First-principles data

crystal	symmetry	theory	volume per atom [Å³ per atom]	expt.
MnCo₂Si	Imm2	r2SCAN	11.3	MnCo2Si (Fm-3m): volume = 11.09 Å³/atom (diffraction)